Task: estimate the DFT (PBEsol) result for NiCoFe2B2 (Fmm2, No. 42).
Answer: computed band gap Eg 0.00 eV

Q: What does DFT-LDA give for the (110) surface of VMn (Pm-3m) (9.9 Å film) (remark: doubtful)?
A: The computed band gap Eg is 0.00 eV.

Q: What does HSE06@PBE give for a tetragonal InTlSe2(101) slab (I4/mcm, No. 140) (10.4 Å thick film)?
A: The computed band gap Eg is 1.84 eV.
Measurements on bulk InTlSe2 (I4/mcm) find a band gap of 1.22 eV (single crystal, 300 K, indirect).

Q: What does HSE06 hybrid DFT give for the (11-20) surface of InGaAl3As5 (R3m) (4.1 Å film)?
A: The computed band gap Eg is 2.47 eV.

Q: What does DFT-LDA give for Y2O2Te (I4/mmm)?
A: The computed band gap Eg is 1.02 eV.

Task: estimate the r2SCAN meta-GGA result for a Mn2LaSi2(101) slab (I4/mmm, No. 139) (7.4 Å thick film).
Answer: computed band gap Eg 0.00 eV

Q: What does DFT (PBE) give for BiKS2 (P4/mmm, No. 123)?
A: The computed band gap Eg is 0.00 eV.
Experiment gives BiKS2 (R-3m) a band gap of 1.55 eV (powder, diffuse reflectance).

Task: estimate the DFT-LDA result for MoSSe (P63mc).
Answer: computed band gap Eg 0.63 eV
As measured, MoSSe (Janus 1H monolayer, P3m1) has an optical gap of 1.75 eV (monolayer, 77 K, photoluminescence).

Q: What does DFT-LDA give for a Ga2InP3(110) slab (Cmc21, No. 36) (3.9 Å thick film)?
A: The computed band gap Eg is 2.11 eV.

Task: estimate the HSE06@PBE result for 1T-SnSe2 (P-3m1, No. 164).
Answer: computed band gap Eg 0.92 eV
Experimentally, it has a band gap of 1.0 eV.

Task: estimate the PBE0@PBE result for a nanosheet of In2SeS (R3m, No. 160) (3-layer slab).
Answer: computed band gap Eg 2.09 eV

Q: What does DFT (PBE) give for the (010) surface of Si2N2O (Cmc21) (8.3 Å film)?
A: The computed band gap Eg is 3.42 eV.

Q: What does HSEsol give for Al2InScN4 (Pm, No. 6)?
A: The computed band gap Eg is 3.21 eV.

Q: What does DFT (PBE) give for an AlMg(10-10) slab (R-3m, No. 166) (6.1 Å thick film)?
A: The computed band gap Eg is 0.00 eV.
As measured, bulk AlMg (phase not stated) has a band gap of 0 eV (metallic, no gap).

Q: What does DFT (PBEsol) give for ZrHfGeSiO8 (Pm, No. 6)?
A: The computed band gap Eg is 2.49 eV.

Task: estimate the DFT (PBEsol) result for a ZnHgCdSe3(11-20) slab (P3m1, No. 156) (8.4 Å thick film).
Answer: computed band gap Eg 1.12 eV